[PBE0] AgCrSe2 (silver chromium diselenide) (R3m), under biaxial strain of +1% in the (0001) plane, other dimensions fixed: magnetic moment per atom = 0.75 μ_B/atom; vs observed: unstrained AgCrSe2 (hexagonal delafossite-type, polar R3m): saturation moment per atom 0.7 μB (single crystal, in a saturating field, pulsed-field magnetization)